Simulation summary

We ran DFT (PBEsol) on Mn3N2 in I4/mmm (remark: not the ground state) and found that its electronic density of states near the Fermi level (within about 0.4 eV) is 0.749 states/eV per atom, its degree of spin polarisation around E_F is -17.89 % and its largest single-site spin moment (m_max) is 2.447 Bohr magnetons. Experiment gives it an ordered moment of 3.4 μB (for Mn, 11 K, neutron powder diffraction).
When a neutral Hf vacancy (VHf) in MnHfF6 in Fm-3m (32-atom supercell, referenced to the pure elements) is calculated with DFT (PBEsol), the E_f is 11.42 eV.
When Ca at the Mg position (CaMg) in MgAlNO in Pca2_1 (substituted fraction x = 1/8) is calculated with DFT (PBEsol), the calculated largest gap near E_F is 2.760 eV and the calculated occupied-unoccupied gap is 2.760 eV.
We ran HISS on the (11-20) surface of RbSbTe2 in R3m (4.4 Å film) and found that its ionization energy is 4.68 eV.
We ran HSE06 hybrid DFT on a (010)-oriented TaWMo2 surface in Imm2 (thickness t = 6.7 Å) (remark: doubtful: it includes the strain energy of another functional's geometry) and found that its E_surf is 3.49 J/m².
When GaAl3N2As2 in P1 is calculated with rMS-RPBEl, the electronic density of states near the Fermi level (within about 0.4 eV) is 0.056 states/eV per atom.
We ran r2SCAN meta-GGA on Ta3Nb4 in I4/mmm and found that its length of lattice vector a is 3.303 angstrom, its lattice parameter c is 23.12 angstrom, its theoretical density is 12.04 g/cm³, its mean NN distance is 2.857 angstrom and its shortest interatomic distance d_min is 2.850 angstrom.
We ran r2SCAN+rVV10 on TiTaNiAu in P4mm and found that its V/N is 15.3 A^3/atom.
We ran GAM on Hf3Mn2Ir in P4/mmm and found that its electronic density of states near the Fermi level (within about 0.2 eV) is 0.631 states/eV per atom, its degree of spin polarisation around E_F is -67.49 % and its largest single-site spin moment (m_max) is 0.772 Bohr magnetons.
We ran r2SCAN meta-GGA on N substituting for O (site 4 of 4) in SrVSi2O7 in Cmcm (1 in 28) and found that its substitution energy is 3.78 eV.
We ran r2SCAN meta-GGA on YRh2Bi2 in Pmmn and found that its length of lattice vector a is 4.622 angstrom, its cell parameter along the b axis is 4.808 angstrom, its lattice parameter c is 10.10 angstrom, its theoretical density is 10.54 g/cm³, its mean NN distance is 2.863 angstrom and its shortest interatomic distance d_min is 2.851 angstrom.
We ran HSE12s on a (110)-oriented V5Cr3 surface in P4/mmm (thickness t = 6.1 Å) and found that its electronic density of states near the Fermi level (within about 0.2 eV) is 0.801 states/eV per atom.
We ran DFT (PBEsol) on Ca6Zn5Sn in Immm (remark: without LO-TO splitting) and found that its top zone-centre optical mode is 197 1/cm.
We ran r2SCAN meta-GGA on Ga3AlB3N7 in R3m and found that its length of lattice vector a is 2.925 angstrom and its lattice parameter c is 50.42 angstrom.
We ran mBEEF on a film with its surfaces parallel to the (10-10) planes of ScAuSn (~8 Å thick, indexed on the ordered crystal's axes) and found that its workfunction is 4.67 eV.
When a two-dimensional crystal of BaSeS in Cmcm (layer count 3) is calculated with r2SCAN+D3(BJ), the EA is 3.36 eV.
When As at the S position (AsS) in MgAg2TiS4 in I-4 (substituted fraction x = 1/16) is calculated with HISS, the calculated occupied-unoccupied gap is 1.178 eV, the total spin magnetic moment of the cell is 1 Bohr magnetons and the largest single-site spin moment (m_max) is 0.357 Bohr magnetons.
When a neutral Pt interstitial in Ca2Pt4ZnSn3 in P-4m2 (30-atom cell, from the pure elements) is calculated with BEEF-vdW (remark: doubtful: it includes the strain energy of another functional's geometry), the E_f is 0.56 eV.
When Re at the Ta position (ReTa) (site 1 of 2) in beta-BiTaO4 (substituted fraction x = 1/4) is calculated with r2SCAN+rVV10, the total spin magnetic moment of the cell is 2 Bohr magnetons and the largest single-site spin moment (m_max) is 0.987 Bohr magnetons.
We ran HSE06 hybrid DFT on a neutral F vacancy (2-fold site) in FrTl2F7 in Cmmm (30-atom cell) and found that its calculated largest gap near E_F is 3.621 eV and its calculated occupied-unoccupied gap is 0.000 eV.
When a neutral S vacancy in Rb2Zn2OS2 in C2/m (28-atom cell, from the pure elements) is calculated with GAM (remark: doubtful: it includes the strain energy of another functional's geometry), the E_f is 3.00 eV.
When a (10-10)-oriented LaScPd2Ga2 surface in P-3m1 (thickness t = 15.4 Å) is calculated with mBEEF (remark: doubtful: it includes the strain energy of another functional's geometry), the E_surf is 1.50 J/m².
When a (10-11)-oriented Ta6Ni7 surface in R-3m (thickness t = 8.2 Å) is calculated with EAM (force field), the E_surf is 2.35 J/m².
We ran MS1 on a neutral H interstitial in NaCaYF6 in P3 (27-atom cell, from the pure elements) (remark: doubtful: it includes the strain energy of another functional's geometry) and found that its E_f is 2.95 eV.